| formula | symmetry | case | experiment | functional | remark | result |
|---|---|---|---|---|---|---|
| In3GaSe4 | R3m | Bi substituting for Se (site 3 of 4), 1 in 16 | - | HSE06+D3(BJ) | - | calculated widest gap in the density of states around E_F 0.659 eV; calculated gap between the highest occupied and lowest unoccupied levels 0.000 eV |
| Ga3Al3N2P4 | Pm | - | - | HSE06 | - | calculated widest gap in the density of states around E_F 1.085 eV; calculated gap between the highest occupied and lowest unoccupied levels 1.085 eV |
| molybdenum(VI) oxide-II | - | P_Mo, 12.5% P | undoped MoO3 (Pnma): optical gap 3.05 eV (direct edge, optical spectra) | vdW-DF-cx | doubtful | calculated widest gap in the density of states around E_F 1.310 eV |
| LuOBr | - | sheet | - | HSE12s | - | calculated widest gap in the density of states around E_F 5.236 eV; calculated gap between the highest occupied and lowest unoccupied levels 5.236 eV |
| Bi12S23I | Cm | - | - | rVV10 | - | calculated widest gap in the density of states around E_F 0.371 eV; calculated gap between the highest occupied and lowest unoccupied levels 0.371 eV |
| LuScHfO5 | Cmc2_1 | Hf-site vanadium, 1 in 4 | - | HSE06 | - | calculated widest gap in the density of states around E_F 3.305 eV; calculated gap between the highest occupied and lowest unoccupied levels 3.305 eV; net spin magnetisation per cell 1 μB; maximum atom-resolved spin moment 0.819 μB |
| Na4UO5 | I4/m | - | - | DD-r2SCANH | - | calculated widest gap in the density of states around E_F 5.674 eV; calculated gap between the highest occupied and lowest unoccupied levels 5.674 eV |
| HgGa2Po4 | I-42m | - | - | B3PW91 | doubtful: the k-mesh, or the interpolation on it, may be too coarse | calculated widest gap in the density of states around E_F 0.604 eV; calculated gap between the highest occupied and lowest unoccupied levels 0.604 eV |
| Rb2Ag2GeS4 | C2/c | P_S (site 2 of 2), 1 in 16 | - | HSE06 | - | calculated widest gap in the density of states around E_F 1.375 eV; calculated gap between the highest occupied and lowest unoccupied levels 1.330 eV; net spin magnetisation per cell 1 μB; maximum atom-resolved spin moment 0.348 μB |
| double perovskite Ba2YSbO6 | Fm-3m | Er substituting for Y, 1 in 4 | - | PBEsol | - | calculated widest gap in the density of states around E_F 2.251 eV; calculated gap between the highest occupied and lowest unoccupied levels 0.000 eV |
| Ca3Ga3Si2TaO14 | P321 | N_O (next to 1 Ga and 1 Si), 1 in 28 | - | HSE06 | doubtful | calculated widest gap in the density of states around E_F 3.027 eV |
| MnAlF5 | Cmcm | Si_Al, 1 in 6 | - | optPBE-vdW | - | calculated widest gap in the density of states around E_F 2.113 eV; calculated gap between the highest occupied and lowest unoccupied levels 0.000 eV |
| ScVP2O8 | C2/m | - | - | PBEsol | - | calculated widest gap in the density of states around E_F 1.591 eV; calculated gap between the highest occupied and lowest unoccupied levels 0.149 eV |
| CsNaTiO3 | Cmcm | - | - | GW (G0W0 from r2SCAN) | - | calculated widest gap in the density of states around E_F 5.978 eV; calculated gap between the highest occupied and lowest unoccupied levels 5.978 eV |
| Li2H4O2BrI | Pmm2 | I_Br^{0}, 40-atom cell | - | HSE06 | - | calculated widest gap in the density of states around E_F 4.874 eV; calculated gap between the highest occupied and lowest unoccupied levels 4.874 eV |
| La2CoPtO6 | P2_1/c | - | ordered moment 2.8 μB (monoclinic double perovskite, for Co, 12 K, neutron powder diffraction) | HSE06 | - | calculated widest gap in the density of states around E_F 3.537 eV; calculated gap between the highest occupied and lowest unoccupied levels 3.537 eV; maximum atom-resolved spin moment 2.661 μB |